Calculated properties

PBEsol+SOC gives TiMnTe4 (P-3m1) (at 2 GPa) a DOS within ~0.2 eV of E<sub>F</sub> of 0.624 states/eV per atom, a maximum local spin moment of 2.911 Bohr magnetons and a largest absolute orbital contribution to an atom's magnetic moment of 0.076 Bohr magnetons.
DFT-r2SCAN predicts that zinc cyanamide (I-42d) (at 2 GPa) has a calculated band gap of 3.93 eV. When ZnCN2 (I-42d) at ambient pressure is measured, the band gap is 4.32 eV (indirect gap).
SevenNet-l3i5 (machine-learned potential) predicts that the yttrium chromium nitride Y<sub>2</sub>CrN (R-3m) (+3% biaxial strain in the (0001) plane) (remark: without LO-TO splitting) has a top zone-centre optical mode of 254 1/cm.
DFT-PBEsol gives ordered Ta<sub>0.5</sub>Nb<sub>0.5</sub>Co<sub>3</sub>Al<sub>2</sub> (I4/mmm) a v<sub>L</sub> (polycrystal) of 6.534 km s⁻¹, an aggregate shear-wave velocity V<sub>S</sub> of 3.676 km s⁻¹ and a Debye temperature Θ<sub>D</sub> from the average sound velocity of 531.2 K.
DFT-PBEsol predicts that V3Pd2 (I4/mmm) has a formation enthalpy of -0.22 eV atom⁻¹.
DFT-r2SCAN predicts that HfTi<sub>2</sub>SiO<sub>8</sub> (Imm2) has a CBM effective mass of 1.91 m_0.
DFT-r2SCAN gives the yttrium gold zinc germanide YAuZn<sub>2</sub>Ge (I4mm) a resistivity ρ at 300 K of 21.9 μΩ-cm.
PET-MAD-S 1.6 (machine-learned potential) predicts that In<sub>2</sub>Al<sub>5</sub>As<sub>4</sub>Bi<sub>3</sub> (R3m) has a formation enthalpy of -0.26 eV atom⁻¹.
MS2 gives intermetallic TiCu<sub>2</sub>Ag (P4mm) a DOS within ~0.2 eV of E<sub>F</sub> of 0.783 states/eV per atom and an average band velocity magnitude at E<sub>F</sub> of 3.721 10⁵ m/s.
rev-vdW-DF2 predicts that the tin zinc selenide SnZnSe<sub>2</sub> (R3m) has a volume of 27.5 Å³/atom.
DFT (LDA) predicts that the magnesium scandium platinum boride Mg<sub>2</sub>Sc<sub>2</sub>Pt<sub>4</sub>B (I4/mmm) (remark: doubtful: it includes the strain energy of another functional's geometry) has a formation enthalpy of -0.77 eV atom⁻¹.
BEEF-vdW predicts that the magnesium lanthanum zinc phosphide Mg<sub>2</sub>LaZnP<sub>3</sub> (P6<sub>3</sub>/mmc) has a calculated band gap of 0.76 eV.
DFT-HSE06 predicts that intermetallic Ti<sub>3</sub>Zn<sub>2</sub>In (Cmmm) has a formation enthalpy of -0.26 eV atom⁻¹.
SOGGA gives Hf<sub>2</sub>ZrVZn<sub>2</sub>Ga<sub>2</sub> (C222) a volume of 16.4 Å³/atom.
HSE06+D3(BJ) predicts that Ti3S4Se2 (P3m1) has a calculated band gap of 0.00 eV.
DFT (LDA) gives K<sub>2</sub>ZnSiTe<sub>4</sub> (I-42m) a Debye temperature Θ<sub>D</sub> from the average sound velocity of 189.9 K.
DFT (LDA) gives KNaSbH (P3m1) a calculated band gap of 0.68 eV.
DFT-HSE06 gives BaAgSn (C2) a calculated band gap of 0.00 eV.
DFT-PBEsol gives TlSbTeO6 (P312) a bulk modulus B<sub>0</sub> of 57 GPa.
EAM (force field) predicts that intermetallic Ti<sub>3</sub>Cu<sub>2</sub> (I4/mmm) has a volume of 15.4 Å³/atom.
N12 predicts that the sodium mercury telluride Na<sub>2</sub>HgTe<sub>2</sub> (I4/mmm) has a wavenumber of the lowest-lying optical phonon at the Brillouin zone centre (negative if imaginary) of -31.59 1/cm.
DFT-r2SCAN predicts that ordered In<sub>0.25</sub>Ga<sub>0.25</sub>Al<sub>0.5</sub>P<sub>0.5</sub>Sb<sub>0.5</sub> (Pm) has a CBM effective mass of 0.16 m_0.
PET-OMat-S (machine-learned potential) gives Sr<sub>4</sub>GeTeI<sub>2</sub> (P2/m) a formation enthalpy of -1.34 eV atom⁻¹.
DFT-PBEsol predicts that Mo<sub>4</sub>AlC<sub>2</sub>As (P-6m2) has a bulk modulus B<sub>0</sub> of 209 GPa.